Calculated properties

HSE06 predicts that Mg4SnAs4 (Pnma) has a calculated least direct gap of 1.34 eV. HSE06 predicts that SrNd2Co2ThO8 (P4/mmm) (remark: 4f levels left out) has a calculated least direct gap of 3.19 eV. HSE06 gives ZnBe3Te4 (Pmn21) a calculated least direct gap of 2.80 eV and a calculated band gap with spin-orbit coupling of 2.29 eV. HSE06 predicts that Ca2ZnSi2O7 (P-421m) has a calculated least direct gap of 6.26 eV. HSE06 predicts that MnTi2O6 (P21/c) has a calculated least direct gap of 2.37 eV. HSE06 predicts that Cu3AuTe2 (I4132) has a calculated least direct gap of 0.37 eV. HSE06 predicts that monoclinic indium vanadate (C2/m) has a calculated least direct gap of 4.68 eV and a calculated band gap with spin-orbit coupling of 4.53 eV. HSE06+D3 predicts that W3MoS8 (P-6m2) has a calculated least direct gap of 2.01 eV, a calculated band gap with spin-orbit coupling of 1.19 eV, a density of 7.48 g/cm³ and an energy above competing phases of 0 meV/atom. Measurements on Mo0.25W0.75S2 (alloy, P63/mmc) find an optical gap of 1.9 eV (1 layer, reflectance contrast at room temperature). HSE06 gives KSnO(AsO4) (Pna21) a calculated least direct gap of 4.27 eV. HSE06 predicts that Mg2Si5C5O4 (P3m1) has a calculated least direct gap of 3.43 eV. r²SCAN0 predicts that SrO2 (strontium peroxide) (I4/mmm) has a calculated least direct gap of 5.63 eV, a density of 4.84 g/cm³ and an energy above competing phases of -83 meV/atom. In experiments on it, the density is 4.71 g/cm³ (tetragonal, X-ray density). HSE06 gives Be3In2Si6O18 (P6/mcc) a calculated least direct gap of 5.90 eV. HSE06 predicts that SnGe2Si (I-42d) has a calculated least direct gap of 1.03 eV and a calculated band gap with spin-orbit coupling of 0.85 eV. HSE06 gives TlCdB5O10 (P21/c) a calculated least direct gap of 2.98 eV. r²SCAN+rVV10 predicts that Nb3Se8I4 (P2/m) has a calculated least direct gap of 0.94 eV. r²SCANh predicts that Ca3Ga2As2S2 (R-3m) has a calculated least direct gap of 1.63 eV, a calculated band gap with spin-orbit coupling of 1.45 eV, a density of 3.81 g/cm³ and an energy above competing phases of 2 meV/atom. HSE06 gives Ba5Mo3S11 (Aem2) a calculated least direct gap of 1.26 eV. HSE06 gives SrAcMgAsO6 (P42/mmc) a calculated least direct gap of 4.75 eV and a calculated band gap with spin-orbit coupling of 4.74 eV. HSE06 predicts that Y6Ti17O43 (F-43m) has a calculated least direct gap of 3.38 eV. PBEsol predicts that ThTaN3 (Pnma) has a calculated least direct gap of 2.10 eV. HSE06 gives Co2Te3O12 (Cmm2) a calculated least direct gap of 1.72 eV. HSE06 gives Zn5I2O12 (P312) a calculated least direct gap of 2.31 eV and a calculated band gap with spin-orbit coupling of 2.22 eV. HSE06 gives BeRh2O4 (Fd-3m) a calculated least direct gap of 3.18 eV, a density of 7.00 g/cm³ and an energy above competing phases of 144 meV/atom. r²SCAN predicts that Sr5MgP2F (I4/mcm) has a calculated least direct gap of 0.68 eV.